Calculated properties

## Hf2MnCo3 in R-3m, -0.5% (0001) biaxial strain
PET-OMat-S (machine-learned potential) results
energy relative to the unstrained cell: 0.617 meV/atom
mean in-plane stress, positive in tension: -1.464 GPa

## La2NiLiSi4 in Amm2
PET-OMat-S (machine-learned potential) results
volume: 19 Å³/atom

## TiNbSb in I4mm
MS0 results
volume: 18 Å³/atom

## KLaSn2O6 in P4/mmm
HSE06@PBE results
calculated smallest direct gap: 3.712 eV

## NbMn2Te6 in C2/m
LDA results
density of states within about 0.2 eV of the Fermi level: 0.525 states/eV per atom
spin polarisation near the Fermi level: -43.90 %
largest spin moment on one atom: 2.334 μB

## Nb2MoO8 in Cmm2, +3% biaxial strain in the (001) plane
WC results
calculated smallest direct gap: 1.356 eV

## InBiTa2O8 in I-4
PBEsol results
mean electron effective mass: 0.88 m_e

## ordered In0.625Al0.375P0.5Sb0.5 in R3m, +1.6% (0001) biaxial strain
PET-OMat-S+D3(BJ) (machine-learned potential) results
energy relative to the unstrained cell: 4.567 meV/atom
mean in-plane stress, positive in tension: 1.621 GPa

## Ag2HfS2Se in C2/m, -2% [010] uniaxial strain
r²SCAN results
hole mass (harmonic mean over directions): 0.629 m_e
energy relative to the unstrained cell: 1.982 meV/atom
uniaxial stress, positive in tension: -1.380 GPa

## Y6CoBiSb in P-6
optB88-vdW results
calculated band gap: 0.0 eV

## TiW2Cu in P4mm
r²SCAN results
volume: 15 Å³/atom

## KCaTa2O6 in Cmmm
PBEsol results
volume: 13 Å³/atom

## Pb4SrTe5 in R-3m
r²SCAN results
formation energy: -0.8 eV/atom

## LiTaTe2 in P63/mmc
PBEsol results
remark: doubtful
mean electronic relative permittivity: 15.36
long-wavelength refractive index (mean over directions): 3.919

## KFeSe2 in C2/c
vdW-DF-C09 results
largest spin moment on one atom: 2.684 μB
experiment: ordered moment 3 μB (powder, for Fe, neutron diffraction)

## Pt6Cu8SnPb in P-1
r²SCAN results
density of states within about 0.4 eV of the Fermi level: 0.324 states/eV per atom